The (110) surface of Fe$_{6}$W$_{2}$C (Pmmm) was studied in r²SCAN, where its E$_{surf}$ equals 2.79 J/m². RuSF2 (P21/c) was studied in r2SCAN+rVV10, where its calculated density equals 5.11 g/cm³, its cohesion energy equals 4.31 eV per atom and its density of states at the Fermi level equals 0.267 per eV per atom. NiPd2Cu (Fm-3m) was studied in r²SCAN, where its calculated density equals 10.62 g/cm³, its decomposition energy (negative if stable) equals 45 meV atom⁻¹, its cohesion energy equals 4.21 eV per atom and its density of states at the Fermi level equals 0.91 per eV per atom. Zr$_{4}$Y$_{2}$O$_{11}$ (Cc) was studied in r²SCAN, where its average volume per atom equals 12.2 A^3/atom. Cu$_{2}$KCl$_{4}$F (P$\bar{1}$) was studied in r²SCAN, where its calculated density equals 3.02 g/cm³, its decomposition energy (negative if stable) equals 25 meV atom⁻¹, its cohesion energy equals 3.16 eV per atom and its density of states at the Fermi level equals 0.21 per eV per atom. Within r2SCAN+DMFT at 600 K with J = 0.3 eV and a fixed double counting, paramagnetic, CoFe$_{2}$VTa$_{2}$Sb$_{3}$ (P3m1) (j: 0.3, double counting: fixed, bands: r2scan, kelvin: 600) is found to have a paramagnetic DMFT band gap of 0.0 eV, an effective mass enhancement from dynamical mean-field theory of 1.49, a DMFT-calculated electronic heat capacity coefficient per f.u. of 45.6 mJ/(mol K²), a largest screened local moment along one axis from paramagnetic DMFT of 0.67 μ_B and a maximum DMFT instantaneous local moment √⟨m_z²⟩ of 1.77 μ_B. Within r2SCAN+rVV10, magnesium telluride (MgTe) (P4$_{2}$/mmc) is found to have a calculated density of 3.67 g/cm³ and a cohesion energy of 2.79 eV per atom. Measurements on MgTe (phase not stated) find a cohesive energy of 132 kcal/mol, or 2.86 eV per atom (four-coordinate structure). Measurements on MgTe (wurtzite, P63mc) find a density of 3.86 g/cm³ (calculated (X-ray) density). CsFeTe2 (I-4m2) was studied in r2SCAN+rVV10, where its heat of formation equals -0.59 eV per atom. HfFeNS$_{2}$ (R$\bar{3}$m) was studied in r2SCAN+rVV10, where its heat of formation equals -1.18 eV per atom. Within r2SCAN+U, rutile vanadium dioxide is found to have a calculated density of 4.64 g/cm³ and a decomposition energy (negative if stable) of 9 meV atom⁻¹. In the lab, it shows a density of 4.65 g/cm³ (C4 (rutile type)). silicon pyrophosphate (SiP$_{2}$O$_{7}$) (P2$_{1}$) was studied in r²SCAN, where its average volume per atom equals 11.1 A^3/atom. Measurements on SiP2O7 (P21/c) find a volume of 10.88 Å³/atom (diffraction). Pr2NiO4 (P42/ncm) was studied in r2SCAN+U, where its bulk modulus equals 142 GPa.